Computed values

[BEEF-vdW] Ba3Ga4Ge2 (space group C2/m, No. 12), +1.5% biaxial strain in the (001) plane, other dimensions held: average DOS within approximately ±0.2 eV of the Fermi level = 0.436 states/eV per atom
[vdW-DF-C09] Ag4MoTe4 (space group I-42m, No. 121): average DOS within approximately ±0.2 eV of the Fermi level = 0.349 states/eV per atom, spin polarization around the Fermi energy = 98.43 %, largest atomic spin magnetic moment = 1.755 μB
[OFR2] Ni2PdSn2 (space group P3m1, No. 156): average DOS within approximately ±0.2 eV of the Fermi level = 0.444 states/eV per atom
[r2SCAN] Hf2Co (space group I4/mcm, No. 140), on the lattice of Ta2Co: average DOS within approximately ±0.2 eV of the Fermi level = 1.154 states/eV per atom, arithmetic mean of the Voigt and Reuss shear moduli = 21.94 GPa, Hill-averaged Young's modulus = 63.72 GPa, C11 = 274.9 GPa, C12 = 252.3 GPa, C13 = 177.7 GPa
[BEEF-vdW] FeGe2 (space group I4/mcm, No. 140), +4.5% shear strain between [110] and [001]: average DOS within approximately ±0.2 eV of the Fermi level = 0.458 states/eV per atom, spin polarization around the Fermi energy = -19.20 %, largest atomic spin magnetic moment = 1.277 μB; vs experiment: unstrained FeGe2 (I4/mcm): ordered moment 1 μB (for Fe, 4.2 K, approximate)
[rev-vdW-DF2] PtNb2S6 (space group C2/m), +2.4% biaxial strain in the (001) plane, other dimensions held: average DOS within approximately ±0.2 eV of the Fermi level = 0.145 states/eV per atom, strain energy E_s = 7.439 meV atom⁻¹, avg. in-plane stress (+ = tension) = 2.679 GPa
[r2SCAN+SOC] HfTiTa2Si4 (space group Pmmm, No. 47): average DOS within approximately ±0.2 eV of the Fermi level = 0.459 states/eV per atom
[r2SCAN] Sr2PdCoSi2 (space group P-4m2, No. 115): average DOS within approximately ±0.2 eV of the Fermi level = 0.528 states/eV per atom, spin polarization around the Fermi energy = 7.17 %, largest atomic spin magnetic moment = 1.038 μB
[r2SCAN] CaRu2S5O (space group Cm, No. 8), +1% uniaxial strain along [100]: average DOS within approximately ±0.2 eV of the Fermi level = 0.379 states/eV per atom, strain energy E_s = 0.549 meV atom⁻¹, longitudinal stress in uniaxial tension (+) or compression (−) = 1.110 GPa
[LDA] FeCoSe3 (space group Cmc21, No. 36) (remark: doubtful): average DOS within approximately ±0.2 eV of the Fermi level = 0.593 states/eV per atom
[BLYP] V4MnRu (space group P4/mmm, No. 123), +4.5% shear strain between [100] and [001]: average DOS within approximately ±0.2 eV of the Fermi level = 0.666 states/eV per atom
[HSE06] BaLa2Hg4 (space group Immm), on the lattice of BaSr2Hg4: average DOS within approximately ±0.2 eV of the Fermi level = 0.950 states/eV per atom
[HSE06] PuRh3 (space group Pm-3m, No. 221), +3.6% biaxial strain in the (111) plane (remark: doubtful: the cells may be in different spin or electronic states, so their differences needn't come from the stated change): average DOS within approximately ±0.2 eV of the Fermi level = 0.859 states/eV per atom, average Fermi velocity = 3.859 10⁵ m/s, strain energy E_s = -31.35 meV atom⁻¹, avg. in-plane stress (+ = tension) = 11.91 GPa
[PBEsol] Cs2RhCl4IBr (space group I4mm, No. 107): average DOS within approximately ±0.2 eV of the Fermi level = 0.988 states/eV per atom, spin polarization around the Fermi energy = -50.48 %, largest atomic spin magnetic moment = 0.445 μB
[r2SCAN] In6CN2 (space group C2/m, No. 12), on the lattice of Sc6CN2: average DOS within approximately ±0.2 eV of the Fermi level = 0.233 states/eV per atom
[r2SCAN] MnGaAl3 (space group Imma, No. 74): average DOS within approximately ±0.2 eV of the Fermi level = 0.356 states/eV per atom, spin polarization around the Fermi energy = -10.70 %, largest atomic spin magnetic moment = 1.852 μB
[rSCAN] FeVO4 (space group Cmmm, No. 65) (remark: doubtful: the run may have ended in a false, metastable or unconverged electronic or spin state): average DOS within approximately ±0.2 eV of the Fermi level = 0.422 states/eV per atom, spin polarization around the Fermi energy = -19.98 %, largest atomic spin magnetic moment = 1.653 μB; vs experiment: FeVO4 (P-1): ordered moment 4.51 μB (for Fe, the largest of three sites, along the ellipse's major axis, at 2 K, by neutron diffraction)
[rMGGAC] PtHfMoS6 (space group P3m1, No. 156): average DOS within approximately ±0.2 eV of the Fermi level = 0.173 states/eV per atom
[r2SCAN+D3(BJ)] In2Pb (space group Fm-3m) (remark: doubtful): average DOS within approximately ±0.2 eV of the Fermi level = 0.263 states/eV per atom
[r2SCAN] MnFePtNi5 (space group P4/mmm): average DOS within approximately ±0.2 eV of the Fermi level = 0.487 states/eV per atom, spin polarization around the Fermi energy = -39.35 %, largest atomic spin magnetic moment = 3.651 μB
[HSE12s+SOC] Bi3O (space group P63/mcm, No. 193) (remark: doubtful): average DOS within approximately ±0.2 eV of the Fermi level = 0.351 states/eV per atom
[r2SCAN] YIn2Ga2P5 (space group Immm, No. 71): average DOS within approximately ±0.2 eV of the Fermi level = 0.436 states/eV per atom
[HSE06] HgSnBi2 (space group Fm-3m), at 4.5 GPa (remark: doubtful): average DOS within approximately ±0.2 eV of the Fermi level = 0.455 states/eV per atom, average Fermi velocity = 11.91 10⁵ m/s
[HISS] D022 NbAl3 (space group I4/mmm), +1% biaxial strain in the (110) plane: average DOS within approximately ±0.2 eV of the Fermi level = 0.117 states/eV per atom, strain energy E_s = 3.533 meV atom⁻¹, avg. in-plane stress (+ = tension) = 3.543 GPa